Computed values

According to CHGNet 0.3.0 (machine-learned potential), monoclinic WO3 in P21/c (+1% biaxial strain in the (001) plane) has an atomic volume of 14.7 Å³ per atom. Measurements on unstrained WO3 (P21/c) find a volume of 13.22 Å³/atom (diffraction).

According to PBEsol+D3(BJ), AlS in P63mc has a computed lowest direct bandgap of 2.325 eV.

According to PET-OMat-S (machine-learned potential), Nb2Ta2ZrN5 in #166 has a G_Hill of 78.17 GPa, a VRH Young's modulus of 214.7 GPa, a single-crystal elastic constant C11 of 393.3 GPa, a single-crystal elastic constant C12 of 216.4 GPa, a single-crystal elastic constant C13 of 252.8 GPa and a single-crystal elastic constant C33 of 316.9 GPa.

At the r²SCAN level, ZnCu2GeTe4 in #121 shows an atomic volume of 27.2 Å³ per atom.

According to PBEsol, Zn2HfBa in #123 (+1% uniaxial strain along [110]) has a lowest ω_opt(Γ) (< 0 if imaginary) of 64.29 cm⁻¹.

At the r²SCAN level, CrIn2RbF10 in #51 shows a maximum local spin moment of 2.870 μB.

According to PBE, Ga in Cmce (at 2 GPa) has a longest Ga–X distance (X = first-shell neighbor) of 2.783 Å and a volume change of -3.724 %.

At the PBE level, V6O13 in C2/m shows a lattice constant a of 11.94 Å, a lattice constant b of 3.680 Å, a unit-cell parameter c of 10.25 Å, a ρ of 3.856 g/cm^3, an avg. NN distance rNN of 1.763 Å and a conventional unit cell angle β of 100.7 degrees. Measurements on it find a = 11.922, b = 3.68, c = 10.138 Å (on the paper's own axes) and a density of 3.9 g/cm³ (monoclinic).